DFT results

DFT-r2SCAN gives HfMo3N4 in P-3m1 (ε_biax = -4.5% in the (0001) plane) a strain perpendicular to the (0001) plane of 2.647 %.
SevenNet-l3i5 (machine-learned potential) gives Tl2CO in P3m1 a C44 of 23.27 GPa, a νH of 0.335, a longitudinal sound velocity vl (polycrystalline) of 3.257 km s⁻¹, a S-wave velocity of the polycrystalline material of 1.621 km s⁻¹ and a Debye temperature (elastic) of 203.3 K.
DFT-PBE predicts that NiCu4Zn5 in P4/mmm (-1.6% biaxial strain in the (001) plane) has a volume of 12.9 Å^3/atom.
vdW-DF-cx gives ZrTiTa4Si12 in P2 an average DOS within approximately ±0.4 eV of the Fermi level of 0.258 states/eV per atom.
DFT-PBE predicts that BaCaSn2O6 in P4/mmm has an electron band mass of 0.17 m_0.
DFT-r2SCAN gives TaGeSi in Fdd2 (+0.5% uniaxial strain along [100]) a cell length a of 4.890 angstrom, a b of 8.688 angstrom, a lattice constant c of 8.725 angstrom, a density ρ of 10.10 g/cm^3, a mean nearest-neighbour distance of 2.567 angstrom and a minimum distance from Si to its nearest neighbors of 2.535 angstrom.
GFN1-xTB (tight binding) predicts that NbW2MoSe8 in Pmm2 (-1% [001] uniaxial strain) has a volume of 18.5 Å^3/atom.
DFT-PBEsol gives NaSbP2 in Fd-3m an average DOS within approximately ±0.2 eV of the Fermi level of 0.865 states/eV per atom.
DFT-PBEsol gives SnGeSeS3 in P1 (-1.5% strain along [001], no Poisson relaxation) an electron band mass of 0.28 m_0.
DFT-PBE predicts that GeWO5 in Amm2 has an average DOS within approximately ±0.2 eV of the Fermi level of 0.120 states/eV per atom.
LDA (VWN) gives LiMgPdHg in F-43m an average DOS within approximately ±0.2 eV of the Fermi level of 0.360 states/eV per atom and an average Fermi velocity of 9.286 10⁵ m/s.
PET-OMat-S+D3(BJ) (machine-learned potential) predicts that MoWS4 in P-6m2 (ε_biax = -1% in the (0001) plane) has a volume of 17.3 Å^3/atom.
r²SCAN+D3(BJ) gives KLiSe in P4/nmm (+1.6% uniaxial strain along [100], other dimensions held) a ΔE vs. the undeformed cell of 1.052 meV per atom and a uniaxial stress (+ tensile, − compressive) of 0.875 GPa.
DFT-PBE gives La3Re2O10 in C2/m (-1.5% biaxial strain in the (001) plane) a cell length a of 7.823 angstrom, a b of 7.751 angstrom, a lattice constant c of 7.344 angstrom, a density ρ of 7.769 g/cm^3, a mean nearest-neighbour distance of 2.034 angstrom and a minimum distance from O to its nearest neighbors of 1.886 angstrom. Experiment gives La3Re2O10 (C2/m) a = 7.901, b = 7.866, c = 7.115 Å (structure determination, on the paper's own axes).
DFT-PBE gives Sc2YN3 in P-3m1 an enthalpy of formation of -1.81 eV atom⁻¹.
MACE-MPA-0+D3(BJ) (machine-learned potential) predicts that PbSiAs2 in R3m (ε_biax = -0.75% in the (0001) plane) has a ΔE vs. the undeformed cell of 0.368 meV per atom and a mean in-plane stress σ∥ (positive = tensile) of -0.287 GPa.
DFT-PBEsol gives γ-MgH2 (starting space group Pbcn) a lowest optical phonon frequency at Γ (imaginary shown as negative) of 176.8 1/cm, an average high-frequency dielectric constant of 4.296 and a long-wavelength index of refraction (isotropic average) of 2.073. When MgH2 (alpha, rutile type, P42/mnm) is measured, the refractive index is 1.95 (at 589.3 nm, in the basal plane, optical measurement).
DFT-PBE gives Ti2Fe4SnC in P4/mmm a lowest optical phonon frequency at Γ (imaginary shown as negative) of -294.6 1/cm.
GLLB-SC gives Ge8SSe7 in Pm a calculated lowest direct bandgap of 1.345 eV.
DFT-PBE gives BaMnPbBi in Imm2 a cell length a of 4.545 angstrom, a b of 4.639 angstrom, a lattice constant c of 25.11 angstrom, a density ρ of 7.633 g/cm^3 and a mean nearest-neighbour distance of 3.128 angstrom.
DFT-PBE predicts that MgCr4S8 in R3m has a spin polarisation of the electronic states near the Fermi level of 88.97 % and a max. atomic spin moment ms of 2.799 μ_B.
PET-OMAD-S (machine-learned potential) gives InAl2P2As in Imm2 a lowest optical phonon frequency at Γ (imaginary shown as negative) of 75.23 1/cm.
DFT-PBEsol predicts that ZnRuP2 in R3m ((0001) in-plane biaxial strain of +2.4%, no out-of-plane cell relaxation) has a calculated bandgap energy of 0.00 eV.
DFT-PBEsol gives CaPt2Al9 in P6/mmm (+2% biaxial strain in the (0001) plane) an average DOS within approximately ±0.4 eV of the Fermi level of 0.367 states/eV per atom.